Crystal, Symmetry, Case, Theory, Atomic volume [Å3/atom], observed
Hg₂AsI₂, "P1̄, No. 2", external pressure of 6 GPa, LDA, 25.3, -
ZrCoZn, Cmcm, +0.8% uniaxial strain along [001], HSE06, 15.2, -
ZrAgGa₂, "P4/mmm, No. 123", external pressure of 6 GPa, vdW-DF3-opt1, 16.5, -
1T-tantalum(IV) selenide, "P3̄m1, No. 164", +0.8% axial strain in the [112̄0] direction, BEEF-vdW, 23.8, unstrained TaSe2 (P63/mmc): volume 21.67 Å³/atom (diffraction)
MgZn₂In₂Se₆, "P1, No. 1", (100) in-plane biaxial strain of -2%, r²SCAN, 25.9, -
CaCuZn₂, "R3m, No. 160", -, PET-MAD-S 1.6 (machine-learned potential), 19.6, -
HgGa2PbBr4, C2/m, -, r²SCAN, 31.2, -
YKSe₂, "P3̄m1, No. 164", -, PET-OMat-S+D3(BJ) (machine-learned potential), 28.6, -
In₃GaAlP₅, "Cm, No. 8", -, LDA, 22.7, -
Hg₅S₄Te, "P3m1, No. 156", -, Stillinger-Weber (force field), 26.6, -
HfPt₅, "Cmmm, No. 65", -, PBEsol, 15.6, -
Hg₄Cu, "I4/mmm, No. 139", -, PET-OMat-S (machine-learned potential), 22.7, -